Simulation summary

Within r2SCAN, CoBO3 (C2/c) is found to have an atomic volume of 7 A^3/atom.
chalcopyrite BeCN₂ was studied in r2SCAN with the gap of HSE06, with independent particles, where its highest principal refractive index n_max (λ → ∞) equals 2.11 and its E0 (Wemple-DiDomenico model) equals 12.6 eV.
La3Au3BiSb3 (C2) was studied in r2SCAN's bands fitted to HSE06's (with spin-orbit coupling), where its input bandgap (HSE06+SOC) equals 0.64 eV.
Sc2ZrN3 (Immm) was studied in PBEsol, where its line resistivity at 8 nm linewidth and 300 K (square cross-section) equals 21.0 μΩ-cm.
orthorhombic tantalum trifluoride (Immm) was studied in r2SCAN+rVV10, where its maximum local magnetic moment equals 0.31 μB, its magnetisation μ0M equals 0.00 T and its energy advantage of parallel spin alignment over the best alternative arrangement equals -19 meV per magnetic atom.
Within r2SCAN, orthorhombic ordered Sn₀.₅Ge₀.₅S (Pmn2₁) is found to have a m*_DOS,e of 0.89 mₑ, a m*_DOS,h of 0.84 mₑ, a closest approach in energy of the next band to the lowest conduction band in the vicinity of the CBM of 0.49 eV, an effective electron mass mn* in the direction of lowest mass of 0.18 mₑ, an effective electron mass mn* in the direction of largest mass of 0.50 mₑ and an abs(Ec↑ − Ec↓) of 0.00 eV.
Within r2SCAN+rVV10, monoclinic InAlTe₂I₂ (Pc) is found to have a formation energy of -0.6 eV/atom.
Within HSE06, orthorhombic tin(IV) pyrophosphate (P2₁2₁2₁) is found to have a calculated energy gap of 5.7 eV.
The (130) face of tetragonal Sc₄ZrAu₅ (P4/m) was studied in r2SCAN, where its WF equals 3.7 eV.
Within r2SCAN+rVV10, the (111) face of cubic Mg₃PbO (Pm3̄m) is found to have a surface energy per unit area of 0.9 J/m².
Within PBEsol, tetragonal SrLa₂B₁₅H₂ (I4/mmm) is found to have a density of 4.31 g cm⁻³, a signed distance to the hull of all other phases (positive above) of 13 meV atom⁻¹ and a density of states at the Fermi level of 0.09 per eV per atom.
Within r2SCAN+rVV10, SnSe (R3m) is found to have a density of 6.07 g cm⁻³, a signed distance to the hull of all other phases (positive above) of 40 meV atom⁻¹ and a cohesive energy (E_coh) of 3.52 eV/atom. In the lab, SnSe (Pnma) shows a density of 6.18 g/cm³ (theoretical (fully dense) density) and a cohesive energy of 619 kJ/mol, or 3.21 eV per atom (heats of formation).
Within derived from AMSET without the carriers' screening of phonons (r2SCAN's bands fitted to HSE06's, with spin-orbit coupling), and from the phonons' Boltzmann equation (r2SCAN), tetragonal Ag₃Sn₄SiP₆ (I4̄2m) (temperature: 900, bands: hse06, carriers: electrons, doping: 19) is found to have a ZT_max (n-type, T = 900 K, κph scaled from 300 K) of 2.32.
Within the Boltzmann equation for a metal (on r2SCAN's electron-phonon coupling, with PBEsol's spin-orbit correction), tetragonal Ta₅As₄ (I4/m) is found to have an electron λ_mfp (300 K, r2SCAN, any SOC correction applied) of 5.6 nm, a phonon contribution to the electrical resistivity at 300 K at the r2SCAN level, with any spin-orbit coupling (SOC) correction included of 64.67 μΩ-cm, a r2SCAN resistivity of a square wire of width 8 nm at 300 K, including any spin-orbit correction of 55.8 μΩ-cm, a Drude relaxation time at 300 K (r2SCAN, with any spin-orbit correction) of 14.1 fs, a maximum-to-minimum directional resistivity ratio of 2.76 and a phonon-limited resistivity along the most conductive direction at 300 K of 37.19 μΩ-cm.
orthorhombic NiMnPt₂O₆ (Cmmm) was studied in r2SCAN+U, where its maximum local magnetic moment equals 4.23 μB, its magnetisation μ0M equals 0.00 T and its energy advantage of parallel spin alignment over the best alternative arrangement equals -3 meV per magnetic atom.
triclinic Ba₂La₂Nd₂Mg₃HfTa₂O₁₈ (P1̄) was studied in HSE06 (remark: 4f levels left out), where its calculated energy gap equals 5.7 eV.
monoclinic Ga₃PTe₃ (Cc) (temperature: 300) was studied in Boltzmann equation in PET-MAD, on a structure that the potential relaxed and DFT didn't, where its off-diagonal fraction κOD/κL at 300 K (phonon Boltzmann transport, MLFF) equals 1.10 %, its 4ph share of the total scattering rate of heat-carrying phonons at 300 K (phonon BTE with an ML potential) equals 8.8 %, its thermal-conductivity-weighted median phonon mean free path at 300 K from the BTE with a machine-learning interatomic potential equals 117.7 nm, its aa component of the lattice thermal conductivity tensor at 300 K (phonon Boltzmann equation, ML interatomic potential) equals 6.17 W/(m·K), its lattice thermal conductivity along the b axis at 300 K from the Boltzmann transport equation with a machine-learning potential equals 3.95 W/(m·K) and its lattice thermal conductivity along [001] at 300 K obtained by solving the BTE with MLIP force constants equals 6.23 W/(m·K).
Within rev-vdW-DF2, Ca3Y3Bi2Te4 (P-3m1) is found to have a formation energy of -1.4 eV/atom.
Within r2SCAN+U, trigonal Ta₂V₄O₉ (P321) is found to have a density of 7.05 g cm⁻³ and a signed distance to the hull of all other phases (positive above) of 23 meV atom⁻¹.
Ba3TiO5 (P4/ncc) was studied in r2SCAN+U, where its atomic volume equals 18 A^3/atom.
Within r2SCAN, hexagonal yttrium disilicide is found to have an atomic volume of 19 A^3/atom. In the lab, it shows a volume of 17.53 Å³/atom (diffraction).
orthorhombic CsCuAuVTe₄ (Pna2₁) was studied in r2SCAN+rVV10, where its net magnetization equals 0.0 μ_B/atom.
Within HSE06, MgSn(BO3)2 (R-3) (temperature: 300, grain: 20) is found to have a lattice contribution to the thermal conductivity at 300 K, maximum over all directions (Boltzmann transport, HSE06) of 15.97 W/(m·K), a directionally averaged lattice thermal conductivity κL of the isotopically pure crystal at 300 K from the HSE06 phonon BTE of 14.93 W/(m·K), a relative contribution of four-phonon processes to the scattering of heat-carrying modes at 300 K, from the Boltzmann transport equation with HSE06 of 3.1 %, a phonon mean free path at 50% cumulative lattice thermal conductivity at 300 K (BTE, HSE06) of 52.9 nm, an a-axis lattice thermal conductivity at 300 K (BTE, HSE06) of 15.97 W/(m·K) and a κph,b (300 K, HSE06 BTE) of 15.97 W/(m·K).
Sc3Au3SnGe2 (P3m1) (gap: HSE06, wavelength: 365, period: 100, width: 30, height: 150) was studied in Meep, on r2SCAN with the gap of HSE06, where its polarization extinction ratio (PER) of the wire grid at 365 nm equals 36.5 dB and its WGP transmission T (λ = 365 nm) equals 64 %.
orthorhombic Fe₅Co₆Al (Immm) was studied in phonons alone in PBEsol, with the spins held in order, at 300 K, where its electron MFP for e-ph scattering ℓe-ph(300 K) equals 40.7 nm and its intrinsic (phonon-limited) resistivity ρ at 300 K equals 3.70 μΩ-cm.
Within r2SCAN+rVV10, the (011̄4) face of trigonal ZnSn₄Te₅ (P3m1) is found to have a surface energy per unit area of 0.4 J/m².
Within HSE06, BaSrCu4O8 (Cmmm) is found to have a net magnetization of 0.0 μ_B/atom.
Within r2SCAN, half-Heusler TiPtGe (F-43m) (temperature: 300) is found to have a lattice thermal conductivity along the most conductive direction at 300 K (BTE, r2SCAN) of 27.16 W/(m·K), an isotope-pure κph at T = 300 K, averaged over directions (BTE, r2SCAN) of 28.11 W/(m·K), a relative weight of four-phonon processes in the scattering of heat-conducting phonons at 300 K (r2SCAN Boltzmann transport) of 3.1 %, a phonon mean free path at 50% cumulative lattice thermal conductivity at 300 K (BTE, r2SCAN) of 160.7 nm, a r2SCAN phonon thermal conductivity in the a direction at 300 K from Boltzmann transport theory of 27.16 W/(m·K) and a r2SCAN lattice thermal conductivity κL in the b direction at 300 K from the phonon Boltzmann equation of 27.16 W/(m·K).
trigonal BeGe₄Te₅ (P3m1) was studied in r2SCAN+rVV10, where its atomic volume equals 27 A^3/atom.
YIrSeS2 (Pnma) was studied in HSE06+D3, where its calculated energy gap equals 1.8 eV.
Within r2SCAN+rVV10, monoclinic BiV₃O₉ (C2/m) is found to have a formation energy of -2.3 eV/atom.
rhombohedral Tl₃SbS₃ (R3m) was studied in DD-RSH-CAM with spin-orbit coupling, where its offset of the lowest direct gap above the band gap calculated with DD-RSH-CAM equals 0.25 eV.